Simulation summary

| Formula | Space group | Case | experiment | Theory | Remark | Result |
|---|---|---|---|---|---|---|
| VTa2NbC4 | Pmm2 | -1.5% uniaxial strain along [100] | - | DFT (r2SCAN) | doubtful: the average over energy may be far from the value at the Fermi level itself, and can even change the other way | density of states within about 0.2 eV of the Fermi level 0.396 states/eV per atom |
| GdHf2Al2 | P42/mnm | - | - | PBE+U | - | volume 21.6 Å³/atom |
| RuCoPtSi6 | Imm2 | - | - | PET-OMat-S (machine-learned potential) | - | volume 14.5 Å³/atom |
| InGa2Al2As5 | Imm2 | - | - | SevenNet-l3i5 (machine-learned potential) | - | lowest optical phonon at the zone centre (negative if imaginary) 57.08 cm⁻¹ |
| cuprous selenide (Cu2Se) | Fm-3m | on the lattice of Cu2S | unstrained Cu2Se (cubic, Fm-3m): band gap = 1.4 eV (indirect) | DFT (r2SCAN) | - | theoretical band gap 0.00 eV |
| Fe2GaO4 | Imma | +0.5% biaxial strain in the (100) plane | - | DFT-PBEsol | - | largest spin moment on one atom 3.582 μB; energy relative to the unstrained cell 0.410 meV/atom; mean in-plane stress, positive in tension 1.561 GPa |
| 6H-zinc(II) selenide | - | started as P63mc | ZnSe (cubic, F-43m): band gap = 2.6 eV | rSCAN | - | theoretical band gap 1.87 eV |
| HfVS4 | - | sheet | - | hybrid DFT (HSE06) | doubtful: this k-mesh is coarse for a metal | work function 6.32 eV |
| In2PSb | P-4m2 | - | - | DFT-PBE | without LO-TO splitting | highest zone-center phonon 260 cm-1 |
| LaBiSe2Cl2 | P4mm | - | - | PBE+D3(BJ) | - | formation energy -1.48 eV/atom |
| ScTa | Pmmn | - | - | CHGNet 0.3.0 (machine-learned potential) | - | volume 20.5 Å³/atom |
| ScCu2InO4 | P2/m | -1.5% uniaxial strain along [100] | - | DFT-PBEsol | doubtful | hole mass (harmonic mean over directions) 3.007 m_e |
| Hf2TiC3 | I4/mmm | - | - | DFT (LDA) | - | formation energy -0.94 eV/atom |
| MgCdCo4O6 | P3m1 | +1.5% biaxial strain in the (0001) plane | - | DFT-PBE | - | strain normal to the (0001) plane -1.432 % |
| Sr2MnVO6 | P4/mmm | - | - | DFT-PBE | - | density 5.446 g/cm³; mean distance to the nearest neighbour 2.070 Å; lattice constant a 3.880 Å; lattice constant c 7.638 Å; mean distance from the Sr site to its 12 nearest neighbours 2.730 Å |
| AgCuPdBi | F-43m | - | - | PET-MAD-S 1.6 (machine-learned potential) | without LO-TO splitting | highest zone-center phonon 116 cm-1 |
| TiTa2NbC4 | R3m | - | - | DFT-PBEsol | - | lattice constant a 3.122 Å; lattice constant c 30.51 Å; density 10.65 g/cm³; mean distance to the nearest neighbour 2.198 Å; shortest distance from Nb to its first shell of neighbours 2.211 Å; longest distance from Nb to its first shell of neighbours 2.226 Å |
| MoTeO4 | Cmmm | - | - | DFT-PBEsol | - | lattice constant a 6.798 Å; lattice constant b 6.801 Å; lattice constant c 3.292 Å; density 6.275 g/cm³; mean distance to the nearest neighbour 2.041 Å |
| LaMnGa2 | P4/mmm | +2.4% biaxial strain in the (001) plane | - | DFT-PBEsol | - | magnetic moment 0.79 μB/atom |
| CoNiB2 | P21/m | -1.6% uniaxial strain along [001] | - | DFT-PBEsol | - | longest distance from Ni to its first shell of neighbours 2.165 Å; mean transverse strain 0.487 % |
| Mo2SSe3 | P-3m1 | -1.5% biaxial strain in the (0001) plane | - | DFT (LDA) | - | theoretical band gap 0.38 eV |
| RbAgCuBr4 | P4/nmm | - | - | MACE-MPA-0 (machine-learned potential) | - | transverse speed of sound in a polycrystal 1.588 km/s; elastic Debye temperature 159.1 K |
| ScBi2FeO6 | R3 | - | - | DFT-PBEsol | - | largest spin moment on one atom 3.909 μB |
| B1 zinc(II) oxide | - | +1% biaxial strain in the (001) plane | - | hybrid DFT (HSE06) | doubtful: it includes the strain energy of another functional's geometry | energy relative to the unstrained cell 1.375 meV/atom |
| InGa2AlO6 | Cm | +0.8% biaxial strain in the (001) plane | - | DFT-PBEsol | - | theoretical smallest direct gap 2.253 eV |
| ScInB2O6 | R-3 | +1.2% uniaxial strain along [1-100] | - | DFT-PBEsol | - | volume 10.3 Å³/atom |
| β-nickel monoaluminide | - | -2% biaxial strain in the (110) plane | unstrained NiAl (Pm-3m): volume = 11.96 Å³/atom (diffraction) | MS2 | - | volume 11.3 Å³/atom |
| Li5SbO5 | C2/m | +3% uniaxial strain along [001] | - | DFT-PBE | - | energy relative to the unstrained cell 4.599 meV/atom; uniaxial stress, positive in tension 4.585 GPa |
| Ni2PBr | R3m | - | - | MS2 | - | density of states within about 0.2 eV of the Fermi level 0.975 states/eV per atom; mean Fermi velocity 2.743 10⁵ m/s; spin polarisation near the Fermi level -41.92 %; largest spin moment on one atom 1.093 μB |
| Ge2Sn3SiN8 | Pm | -0.75% biaxial strain in the (100) plane | - | DFT (r2SCAN) | - | electron effective mass 0.22 m_e |
| vanadium borate (VBO3) | R-3c | on the lattice of AlBO3 | unstrained VBO3 (R-3c): net moment = 0.362 μB/atom (from static magnetisation) | PW91 | - | magnetic moment 0.40 μB/atom |
| Zr2GeSiO8 | I-4 | +2% biaxial strain in the (100) plane | - | HSE06@PBE | - | theoretical band gap 5.82 eV |